{"formula": "orthorhombic Al₃P₂As", "sg": "Imm2", "xc": "GFN1-xTB (tight binding)", "remark": "without LO-TO splitting", "top optical phonon [cm⁻¹]": 402}
{"formula": "trigonal TaNbMoP₃", "sg": "P3m1", "xc": "PET-OMat-S (machine-learned potential)", "remark": "without LO-TO splitting", "top optical phonon [cm⁻¹]": 412}
{"formula": "alpha-TiNBr", "sg": "Pmmn", "case": "-0.75% biaxial strain in the (001) plane", "xc": "PBE+D3(BJ)", "remark": "without LO-TO splitting", "top optical phonon [cm⁻¹]": 662}
{"formula": "monoclinic LiBO₂", "sg": "P2₁/c", "xc": "DFT (PBEsol)", "remark": "without LO-TO splitting", "top optical phonon [cm⁻¹]": 1461}
{"formula": "PtCuAl2", "sg": "Cm", "xc": "SevenNet-0 (machine-learned potential)", "remark": "without LO-TO splitting", "top optical phonon [cm⁻¹]": 351}
{"formula": "tetragonal Pb₃S₂Se", "sg": "I4/mmm", "xc": "DFT (PBE)", "remark": "without LO-TO splitting", "top optical phonon [cm⁻¹]": 177}
{"formula": "trigonal ordered HgSe₀.₇₅Te₀.₂₅", "sg": "P3m1", "xc": "Stillinger-Weber (force field)", "remark": "without LO-TO splitting", "top optical phonon [cm⁻¹]": 212}
{"formula": "cubic Ba₃NBi", "sg": "Pm3̄m", "xc": "DFT (PBEsol)", "remark": "without LO-TO splitting", "top optical phonon [cm⁻¹]": 109}
{"formula": "tetragonal ordered Cd₀.₅Zn₀.₅Te", "sg": "P4̄m2", "case": "(110) plane strained biaxially by -1.2%", "xc": "PET-OMat-S (machine-learned potential)", "remark": "without LO-TO splitting", "top optical phonon [cm⁻¹]": 164}
{"formula": "monoclinic ordered YSc₀.₅In₀.₅N₂", "sg": "C2/m", "xc": "DFT (PBE)", "remark": "without LO-TO splitting", "top optical phonon [cm⁻¹]": 554}
{"formula": "TiN", "case": "under uniaxial strain of +1% in the [001] direction", "xc": "PBE+D3(BJ)-ATM", "remark": "without LO-TO splitting", "top optical phonon [cm⁻¹]": 534}
{"formula": "tetragonal WSi₂", "experiment": "WSi2 (I4/mmm): highest zone-centre phonon = 450 cm⁻¹ (film, Raman scattering)", "xc": "DFT (PBE)", "remark": "without LO-TO splitting", "top optical phonon [cm⁻¹]": 442}
{"formula": "trigonal ordered Cd₀.₅Zn₀.₅S₀.₅Se₀.₅", "sg": "P3m1", "xc": "DFT-LDA", "remark": "without LO-TO splitting", "top optical phonon [cm⁻¹]": 290}
{"formula": "orthorhombic Ga₂AlAs₃", "sg": "Imm2", "case": "(001) plane strained biaxially by -0.8%", "xc": "GFN1-xTB (tight binding)", "remark": "without LO-TO splitting", "top optical phonon [cm⁻¹]": 331}
{"formula": "WTe2", "case": "sheet, +1% biaxial strain in its plane", "xc": "DFT (PBEsol)", "remark": "without LO-TO splitting", "top optical phonon [cm⁻¹]": 246}
{"formula": "hexagonal V₃Mn₃Sn₂", "sg": "P6̄m2", "xc": "PET-OMat-S (machine-learned potential)", "remark": "without LO-TO splitting", "top optical phonon [cm⁻¹]": 300}